Simulation summary

Ni<sub>3</sub>Co<sub>5</sub>Ir<sub>2</sub> (space group P3m1) was studied in BEEF-vdW (remark: doubtful: it includes the strain energy of another functional's geometry), where its formation energy per atom equals 0.06 eV atom⁻¹.
Ti<sub>5</sub>AgCo<sub>4</sub> (space group P4/mmm) was studied in r²SCAN, where its net magnetic moment μ equals 0.48 Bohr magnetons per atom.
Within GGA-PBEsol, In<sub>5</sub>Pd (space group P4/mmm) (-1.5% [110] uniaxial strain) is found to have a volume per atom of 24.6 A^3/atom.
Mo<sub>2</sub>PrSi<sub>2</sub>C (space group P4/mmm) (under biaxial strain of -2.25% in the (001) plane, other dimensions fixed) was studied in WC, where its DOS within ~0.2 eV of E<sub>F</sub> equals 0.519 states/eV per atom.
C<sub>18</sub>H<sub>14</sub>O<sub>2</sub>Se<sub>2</sub> (space group P-1) was studied in HSE06+D3(BJ) (remark: doubtful), where its direction-averaged hole mass m<sub>h</sub> (harmonic mean) equals 1.472 m0.
Within SCAN+rVV10, TaMo<sub>2</sub>Se<sub>2</sub>Te<sub>4</sub> (space group P3m1) (remark: doubtful: it includes the strain energy of another functional's geometry) is found to have a formation energy per atom of -0.44 eV atom⁻¹.
Within HSE06, InCuCo (space group I4mm) is found to have a calculated bandgap energy of 0.00 eV.
dinickel silicide (space group Pnma) ((100) plane strained biaxially by -2.25%) was studied in r2SCAN+rVV10, where its volume per atom equals 10.4 A^3/atom. Experiment gives unstrained Ni2Si (Pnma) a volume of 10.87 Å³/atom (diffraction).